{"compound": "Ga4NPAs2", "space_group": "P-4m2", "method": "DFT-HSE06", "computed widest gap near the Fermi level [eV]": 0.736, "computed gap between filled and empty levels [eV]": 0.736}
{"compound": "Al7P3As4", "space_group": "P1", "system": "neutral As-on-P antisite (site 3 of 3), 28-atom cell", "method": "DD-RSH-CAM", "computed widest gap near the Fermi level [eV]": 2.142, "computed gap between filled and empty levels [eV]": 2.142}
{"compound": "rhombohedral Sc7NiBr12", "space_group": "R-3, No. 148", "method": "r²SCAN0", "remark": "doubtful", "computed widest gap near the Fermi level [eV]": 2.148}
{"compound": "monoclinic Pb5Sn3SeTe7", "space_group": "Cm, No. 8", "system": "neutral missing Sn atom (site 1 of 3), 48-atom host supercell", "method": "r²SCAN+rVV10", "computed widest gap near the Fermi level [eV]": 0.708, "computed gap between filled and empty levels [eV]": 0.000}
{"compound": "palmierite-type Ba3Nb2O8", "system": "H on the O site (2-fold site), site fraction 1/16", "method": "r²SCAN+D3(BJ)-ATM", "computed widest gap near the Fermi level [eV]": 4.143, "computed gap between filled and empty levels [eV]": 0.000}
{"compound": "orthorhombic TiSi4C5", "space_group": "Imm2, No. 44", "system": "Ge on the C site (next to 4 Si), site fraction 1/25", "method": "DD-r²SCANH", "computed widest gap near the Fermi level [eV]": 1.540, "computed gap between filled and empty levels [eV]": 1.540}
{"compound": "monoclinic SrCa5S6", "space_group": "C2/m, No. 12", "system": "P on the S site (site 2 of 2), site fraction 1/24", "method": "DFT-PBEsol", "computed widest gap near the Fermi level [eV]": 1.673, "computed gap between filled and empty levels [eV]": 0.000}
{"compound": "Mg2Pb4Se5I", "space_group": "P2/m", "system": "close pair", "method": "DFT-HSE06", "computed widest gap near the Fermi level [eV]": 0.288, "computed gap between filled and empty levels [eV]": 0.000}
{"compound": "monoclinic TaNbO5", "space_group": "C2, No. 5", "system": "H on the O site (site 1 of 6), site fraction 1/20", "method": "DD-r²SCANH", "computed widest gap near the Fermi level [eV]": 3.044, "computed gap between filled and empty levels [eV]": 1.351, "net spin moment of the cell [μB]": 1, "largest spin moment on one atom [μB]": 0.694}
{"compound": "MgCdZn3O5", "space_group": "Cm", "system": "neutral O vacancy (site 5 of 5), 30-atom cell", "method": "DFT-HSE06", "computed widest gap near the Fermi level [eV]": 2.817, "computed gap between filled and empty levels [eV]": 2.817}
{"compound": "orthorhombic CaTiO3", "space_group": "Pnma", "system": "S substituting for O (5-fold site), 1 in 24", "method": "DSH", "computed widest gap near the Fermi level [eV]": 4.295, "computed gap between filled and empty levels [eV]": 4.295, "experiment": "undoped CaTiO3 (orthorhombic, Pnma): band gap 3.6 eV"}
{"compound": "rhombohedral Ga4Al3N7", "space_group": "R3m, No. 160", "system": "O on the N site (site 1 of 7), O doping level: 4.76%", "method": "DFT-r2SCAN", "computed widest gap near the Fermi level [eV]": 2.253, "computed gap between filled and empty levels [eV]": 0.000}
{"compound": "cubic RhBiS", "space_group": "P213, No. 198", "system": "Sb on the Bi site, site fraction 1/8", "method": "TASK", "computed widest gap near the Fermi level [eV]": 0.675, "computed gap between filled and empty levels [eV]": 0.675}
{"compound": "rhombohedral Ga7N3As4", "space_group": "R3, No. 146", "method": "DFT-HSE06", "computed widest gap near the Fermi level [eV]": 1.312, "computed gap between filled and empty levels [eV]": 1.312}
{"compound": "Mg2SiO4", "space_group": "Cmc21", "system": "Sn substituting for Si, 1 in 6", "method": "HISS", "computed widest gap near the Fermi level [eV]": 7.401, "computed gap between filled and empty levels [eV]": 7.401, "experiment": "undoped Mg2SiO4 (forsterite, Pnma): band gap 8.4 eV (single crystal)"}
{"compound": "BeSiSb2", "space_group": "I-42d", "system": "B substituting for Si, 1 in 8", "method": "AK13", "computed widest gap near the Fermi level [eV]": 1.137, "computed gap between filled and empty levels [eV]": 0.000}
{"compound": "orthorhombic Ba2InGaO5", "space_group": "Ima2, No. 46", "system": "Al on the Ga site, site fraction 1/4", "method": "DFT-PBEsol", "computed widest gap near the Fermi level [eV]": 1.647, "computed gap between filled and empty levels [eV]": 1.647}
{"compound": "monoclinic Ga2Al5P5As2", "space_group": "Cm, No. 8", "method": "DFT-r2SCAN", "computed widest gap near the Fermi level [eV]": 1.693, "computed gap between filled and empty levels [eV]": 1.693}
{"compound": "triclinic HgZn3Te4", "space_group": "P1, No. 1", "method": "DFT-HSE06", "computed widest gap near the Fermi level [eV]": 1.407, "computed gap between filled and empty levels [eV]": 1.407}
{"compound": "triclinic WMo3Se5Te3", "space_group": "P1, No. 1", "method": "HSE06+D3(BJ)", "computed widest gap near the Fermi level [eV]": 1.162, "computed gap between filled and empty levels [eV]": 1.162}
{"compound": "monoclinic Al2Te2ClI", "space_group": "Cm, No. 8", "method": "r²SCAN+D3(BJ)", "computed widest gap near the Fermi level [eV]": 2.197, "computed gap between filled and empty levels [eV]": 2.197}
{"compound": "cubic perovskite SrTiO3", "system": "Se on the Ti site, site fraction 1/8", "method": "DD-RSH-CAM", "remark": "doubtful: the cell's symmetry or starting geometry may have kept it from a lower structure", "computed widest gap near the Fermi level [eV]": 2.463, "computed gap between filled and empty levels [eV]": 2.463, "experiment": "undoped SrTiO3 (perovskite, Pm-3m): band gap 3.25 eV (ellipsometry)"}
{"compound": "B4PAsSb2", "space_group": "I-42m", "method": "DD-PBE0", "computed widest gap near the Fermi level [eV]": 1.155, "computed gap between filled and empty levels [eV]": 1.155}
{"compound": "2H delafossite CuAlO2", "system": "Pd on the Cu site, site fraction 1/8", "method": "RS-DDH", "remark": "doubtful", "computed widest gap near the Fermi level [eV]": 1.156}